Formation energy: calculated and measured

### orthorhombic perovskite BaPuO3
| source | value | notes |
|---|---|---|
| r²SCAN | -3.34 eV/atom | calculated |
| r2SCAN+U | -3.381 eV/atom | calculated |
| r2SCAN+rVV10 | -3.387 eV/atom | calculated |
| expt. | -1661 kJ/mol, or -3.443 eV per atom | formation enthalpy, a second-law value, by Knudsen-cell mass spectrometry |

### ErBi (Fm-3m)
| source | value | notes |
|---|---|---|
| the RPA on formation and cohesion (on r2SCAN's orbitals) | -1.03 eV/atom | calculated |
| revTPSS | -0.881 eV/atom | calculated |
| r2SCAN+rVV10 | -1.072 eV/atom | calculated |
| expt. | -180 kJ/mol, or -0.933 eV per atom | formation enthalpy, give or take 0.052, at 300 K, by direct isoperibolic calorimetry |
| expt. | -180 kJ/mol, or -0.9328 eV/atom | formation enthalpy, powder, 300 K, direct isoperibolic reaction calorimetry |

### rock-salt CaTe (Fm-3m)
| source | value | notes |
|---|---|---|
| HSE | -1.846 eV/atom | calculated |
| DFT-LDA | -1.715 eV/atom | calculated |
| r²SCAN | -1.925 eV/atom | calculated |
| GGA-PBEsol | -1.654 eV/atom | calculated |
| GGA-PBE | -1.656 eV/atom | calculated |
| expt. | -263.6 kJ/mol, or -1.366 eV/atom | formation enthalpy, B1, 298.15 K |
| expt. | -65 kcal/mol, or -1.41 eV/atom | formation enthalpy, NaCl type, 298 K |
| expt. | -63 kcal/mol, or -1.37 eV/atom | formation enthalpy |

### K2SO3 (P-3m1)
| source | value | notes |
|---|---|---|
| SevenNet-0 (machine-learned potential) | -1.764 eV/atom | calculated |
| r2SCAN+rVV10 | -1.906 eV/atom | calculated |
| HSE | -1.755 eV/atom | calculated |
| GGA-PBEsol | -1.791 eV/atom | calculated |
| r²SCAN | -1.863 eV/atom | calculated |
| expt. | -266.9 kcal/mol, or -1.929 eV/atom | formation enthalpy, hexagonal |
| expt. | -267.7 kcal/mol, or -1.935 eV/atom | formation enthalpy, 291 K |
| expt. | -1125.5 kJ/mol, or -1.9442 eV/atom | formation enthalpy, 298 K |

### rock-salt TaC
| source | value | notes |
|---|---|---|
| DFT-LDA | -0.689 eV/atom | calculated |
| PBE0 | -0.715 eV/atom | calculated |
| GGA-PBEsol | -0.676 eV/atom | calculated |
| GGA-PBE | -0.647 eV/atom | calculated |
| HSE | -0.714 eV/atom | calculated |
| expt. | -140 kJ/mol, or -0.74 eV/atom | formation enthalpy, fcc metal sublattice, 298 K |
| expt. | -144.1 kJ/mol, or -0.7467 eV/atom | formation enthalpy, compiled thermochemical value |
| expt. | -34.6 kcal/mol, or -0.75 eV/atom | formation enthalpy, 298 K |

### Mg(ClO4)2 (P21/c)
| source | value | notes |
|---|---|---|
| r2SCAN+rVV10 | -0.592 eV/atom | calculated |
| r²SCAN | -0.528 eV/atom | calculated |
| expt. | -590.5 kJ/mol, or -0.5564 eV/atom | formation enthalpy, 298 K |

### CrOCl (Pmmn)
| source | value | notes |
|---|---|---|
| DFT-LDA | -1.723 eV/atom | calculated |
| HSE | -1.942 eV/atom | calculated |
| r²SCAN | -2.013 eV/atom | calculated |
| optB86b-vdW | -1.749 eV/atom | calculated |
| r2SCAN+D4 | -2.069 eV/atom | calculated |
| expt. | -566.47 kJ/mol, or -1.957 eV/atom | formation enthalpy, 298 K |
| expt. | -139 kcal/mol, or -2.01 eV/atom | formation enthalpy |

### InI (Cmcm)
| source | value | notes |
|---|---|---|
| DFT-LDA | -0.691 eV/atom | calculated |
| GGA-PBE | -0.582 eV/atom | calculated |
| HSE | -0.534 eV/atom | calculated |
| r²SCAN | -0.55 eV/atom | calculated |
| AM05 | -0.405 eV/atom | calculated |
| expt. | -116.3 kJ/mol, or -0.6027 eV/atom | formation enthalpy, 298 K |
| expt. | -116.4 kJ/mol, or -0.6032 eV/atom | formation enthalpy, 298 K |

### rhombohedral GeTe
| source | value | notes |
|---|---|---|
| GGA-PBEsol | -0.105 eV/atom | calculated |
| SevenNet-0 (machine-learned potential) | -0.127 eV/atom | calculated |
| DFT-LDA | -0.089 eV/atom | calculated |
| HSE | -0.054 eV/atom | calculated |
| PBE0 | -0.046 eV/atom | calculated |
| expt. | -49.5 kJ/mol, or -0.2565 eV/atom | formation enthalpy, powder, 298 K |
| expt. | -7.8 kcal/mol, or -0.169 eV/atom | formation enthalpy, 298 K |
| expt. | -33.5 kJ/mol, or -0.174 eV/atom | formation enthalpy |
| expt. | -33.4 kJ/mol, or -0.173 eV/atom | formation enthalpy, 298 K |

### covellite CuS (P63/mmc)
| source | value | notes |
|---|---|---|
| DFT-LDA | -0.322 eV/atom | calculated |
| GGA-PBEsol | -0.233 eV/atom | calculated |
| HSE | -0.257 eV/atom | calculated |
| B3LYP | -0.28 eV/atom | calculated |
| PBE0 | -0.25 eV/atom | calculated |
| expt. | -52.3 kJ/mol, or -0.271 eV/atom | formation enthalpy, hexagonal, 298 K |
| expt. | -53 kJ/mol, or -0.275 eV/atom | formation enthalpy, hexagonal |
| expt. | -54.6 kJ/mol, or -0.283 eV/atom | formation enthalpy, covellite, 298 K |
| expt. | -53.14 kJ/mol, or -0.2754 eV/atom | formation enthalpy, 298 K |

### rock-salt YSb (Fm-3m)
| source | value | notes |
|---|---|---|
| r²SCAN | -1.399 eV/atom | calculated |
| GGA-PBEsol | -1.211 eV/atom | calculated |
| PBE0 | -1.396 eV/atom | calculated |
| DFT-LDA | -1.245 eV/atom | calculated |
| GGA-PBE | -1.182 eV/atom | calculated |
| expt. | -53 kcal/mol, or -1.15 eV/atom | formation enthalpy, NaCl type |
| expt. | -249.3 kJ/mol, or -1.292 eV/atom | formation enthalpy, powder, high-temperature direct synthesis calorimetry |
| expt. | -50 kcal/mol, or -1.08 eV/atom | formation enthalpy, NaCl type |

### L12 Pt3Ga
| source | value | notes |
|---|---|---|
| GGA-PBEsol | -0.455 eV/atom | calculated |
| r²SCAN | -0.459 eV/atom | calculated |
| GGA-PBE | -0.433 eV/atom | calculated |
| WC | -0.441 eV/atom | calculated |
| HSE | -0.59 eV/atom | calculated |
| expt. | -165 kJ/mol, or -0.428 eV/atom | formation enthalpy, powder, direct synthesis calorimetry at 1373 K |

### NpO2 (Fm-3m)
| source | value | notes |
|---|---|---|
| GGA-PBEsol | -3.068 eV/atom | calculated |
| MACE-MPA-0 (machine-learned potential) | -3.317 eV/atom | calculated |
| r2SCAN+U | -3.662 eV/atom | calculated |
| HSE | -3.679 eV/atom | calculated |
| r²SCAN | -3.689 eV/atom | calculated |
| expt. | -1074 kJ/mol, or -3.71 eV/atom | formation enthalpy, fluorite, 298 K, combustion calorimetry |

### C40 NbSi2 (P6222)
| source | value | notes |
|---|---|---|
| r²SCAN | -0.535 eV/atom | calculated |
| GGA-PBEsol | -0.662 eV/atom | calculated |
| DFT-LDA | -0.641 eV/atom | calculated |
| PBE0 | -0.64 eV/atom | calculated |
| HSE | -0.624 eV/atom | calculated |
| expt. | -138.1 kJ/mol, or -0.4771 eV/atom | formation enthalpy, hexagonal, 298 K |
| expt. | -138 kJ/mol, or -0.477 eV/atom | formation enthalpy, 298 K |
| expt. | -32.1 kcal/mol, or -0.464 eV/atom | formation enthalpy, 298 K |
| expt. | -134.2 kJ/mol, or -0.4636 eV/atom | formation enthalpy |

### BNH3F3 (Pbca)
| source | value | notes |
|---|---|---|
| r2SCAN+rVV10 | -1.88 eV/atom | calculated |
| expt. | -1353.9 kJ/mol, or -1.754 eV/atom | formation enthalpy, single crystal, 298 K |

### double perovskite Sr2CoMoO6 (I4/m)
| source | value | notes |
|---|---|---|
| GGA-PBEsol | -2.341 eV/atom | calculated |
| r²SCAN | -2.559 eV/atom | calculated |
| expt. | -2423 kJ/mol, or -2.511 eV/atom | formation enthalpy, powder, 298.15 K, drop solution calorimetry |